Compound	Symmetry	System	expt.	Functional	Remark	Result
ZnTe	F-43m	-1.2% uniaxial strain along [001]	-	DFT (LDA)	-	energy difference ΔE with respect to the unstrained lattice 0.642 meV atom⁻¹; uniaxial stress (tension positive) -0.552 GPa
MoP2	Cmc21	+4.5% shear strain between [001] and [010]	unstrained MoP2 (orthorhombic Cmc21): resistivity 25.78 μΩ cm (single crystal, 300 K, four-probe resistivity)	DFT-PBEsol	doubtful	electron-phonon resistivity at 300 K 40.5 μΩ cm
perovskite RbVF3	-	-	volume 14.63 Å³/atom (diffraction)	MS-PBEl	-	volume 15.3 Å^3/atom
LaScTa2O8	C2	-3% biaxial strain in the (100) plane, other dimensions held	-	GW (G0W0@HSE06)	-	calculated E_g 6.00 eV